DFT results

r2SCAN+U gives VLi2Cl4 (No. 74) a mean atomic volume of 20 Å3/atom.

PBE predicts that VNb (No. 227) has a mean atomic volume of 16 Å3/atom.

r2SCAN gives SnCaBa (No. 189) a mean atomic volume of 38 Å3/atom.

r2SCAN gives C15 Laves phase Pt2Ba a mean atomic volume of 21 Å3/atom.

r2SCAN+rVV10 gives CdK2O2 (No. 60) a mean atomic volume of 19 Å3/atom. As measured, it has a volume of 19.20 Å³/atom (diffraction).

r2SCAN+D4 gives HgSiH4 (P21/m) a mean atomic volume of 15 Å3/atom.

HSE06 predicts that ZnSr2O2Cl2 (No. 139) has a mean atomic volume of 18 Å3/atom.

HSE06+D3 gives Mg(SO3F)2·2H2O (No. 2) a mean atomic volume of 11 Å3/atom.

r2SCAN predicts that CoCuSrF7 (No. 15) has a mean atomic volume of 14 Å3/atom.

r2SCAN gives ordered K0.5Li0.5BeAs (No. 194) a mean atomic volume of 19 Å3/atom.

r2SCAN gives GaCo3La2 (No. 166) a mean atomic volume of 18 Å3/atom.

r2SCAN gives WFeO4Cl (No. 129) a mean atomic volume of 17 Å3/atom.

r2SCAN gives AuPtFe (No. 99) a mean atomic volume of 15 Å3/atom.

r2SCAN+rVV10 gives CuAuIn2Te4 (P-42m) a mean atomic volume of 32 Å3/atom.

r2SCAN gives LiGaO2 (Pmc21) a mean atomic volume of 11 Å3/atom. As measured, LiGaO2 (Pna21) has a volume of 10.75 Å³/atom (diffraction).

r2SCAN+U gives CrSrO2 (No. 63) a mean atomic volume of 15 Å3/atom.

r2SCAN gives ThSc2SrO6 (No. 11) a mean atomic volume of 13 Å3/atom.

r2SCAN predicts that thortveitite-type Lu2Si2O7 has a mean atomic volume of 13 Å3/atom. Experiment gives it a volume of 12.51 Å³/atom (293 K, diffraction).

r2SCAN+rVV10 gives TlCa2N (No. 63) a mean atomic volume of 22 Å3/atom.

HSEsol predicts that ordered Ba0.5Sr0.5I2 (No. 19) has a mean atomic volume of 43 Å3/atom.

r2SCAN gives ordered Hf1.5Ti0.5NiSi2 (No. 8) a mean atomic volume of 15 Å3/atom.

HSE06 gives LiNbO3-type InFeO3 a mean atomic volume of 11 Å3/atom. When InFeO3 (P63/mmc) is measured, the volume is 11.67 Å³/atom (296 K, diffraction).

r2SCAN predicts that FeCuP (P4/nmm) has a mean atomic volume of 12 Å3/atom.

r2SCAN+rVV10 predicts that CaMg2Mn6P6 (P-3m1) has a mean atomic volume of 18 Å3/atom.